With GGA-PBEsol, we obtain for cubic scandium monotelluride (ScTe) (Fm-3m, #225) a volume of 25 Å³/atom. Experiment gives ScTe (P63/mmc) a volume of 24.71 Å³/atom (293 K, diffraction).